HSE06@PBE predicts that Zn2HfSnO6 (zinc hafnium tin oxide) (R3, rhombohedral) (+2.4% isotropic strain within the (11-20) plane) has a theoretical band gap of 4.3 eV.

PET-OMAD-S (machine-learned potential) predicts that zirconium thallium carbide MAX phase (+3% isotropic strain within the (11-20) plane) has an energy relative to the unstrained cell of 22.49 meV/atom and a mean in-plane stress, positive in tension of 6.363 GPa.

hybrid DFT (HSE06) gives V2WMoS8 (vanadium tungsten molybdenum sulfide) (P-6m2, hexagonal) (under uniaxial strain of +2% in the [1-100] direction) a net magnetic moment of 0.2 μB per atom.

DFT-PBE gives Pt4Zn3Si3 (platinum zinc silicide) (P2/m, monoclinic) a volume of 16 Å³ per atom.

PET-OMat-S (machine-learned potential) predicts that intermetallic W6PtCu (Pm-3, cubic) (remark: without LO-TO splitting) has a highest zone-center phonon frequency of 246 cm⁻¹.

PET-OMat-S (machine-learned potential) predicts that intermetallic Fe2Co3Ni3 (P4mm, tetragonal) has a lowest optical phonon at the zone centre (negative if imaginary) of 148.5 cm⁻¹.

r2SCAN+rVV10 gives niobium diselenide (NbSe2) (R-3m, rhombohedral) (fixed NbS2 cell) a density of states within about 0.2 eV of the Fermi level of 0.534 states/eV per atom and a mean Fermi velocity of 5.237 10⁵ m/s.

DFT-PBE gives WMoO6 (Amm2) (+3% uniaxial strain along [010], other dimensions held) a static dielectric constant of 51.

DFT-PBEsol gives Cd5HgS6 (cadmium mercury sulfide) (P3m1, trigonal) (shear strain of +2.25% between the [0001] and [11-20] directions) a mean electron effective mass of 0.09 electron masses.

DFT (LDA) gives PtNiAl3 (P3m1) (at 4 GPa) a density of states within about 0.2 eV of the Fermi level of 0.199 states/eV per atom.

DFT-PBEsol gives beta-ruthenium tetraphosphide a lattice constant a of 4.696 Å, a lattice constant b of 7.130 Å, a lattice constant c of 7.507 Å, a density of 4.878 g/cm³ and a mean distance to the nearest neighbour of 2.210 Å. In the lab, it shows a = 4.713 Å (diffraction, on the paper's own axes) and a density of 4.84 g/cm³ (h (triclinic), 298 K, X-ray density).

LDA (VWN) predicts that intermetallic EuGa4 (I4/mmm, tetragonal) has a largest spin moment on one atom of 6.741 μB.

DFT-PBE gives SrCo2Ge2 (strontium cobalt germanide) (I4/mmm, tetragonal) a volume of 18 Å³ per atom.

r2SCAN+D3(BJ) gives Pt2S2SeTe (C2/m) (+1% uniaxial strain along [010], other dimensions held) a mean distance to the nearest neighbour of 2.452 Å, a shortest distance from Te to its first shell of neighbours of 2.628 Å and a longest distance from Te to its first shell of neighbours of 2.682 Å.

PBE+D3(BJ) predicts that TiSSe (R3m, rhombohedral) has a formation energy of -1.1 eV per atom.

DFT-PBEsol predicts that TiVSi4 (titanium vanadium silicide) (Amm2, orthorhombic) has a density of states within about 0.2 eV of the Fermi level of 0.508 states/eV per atom.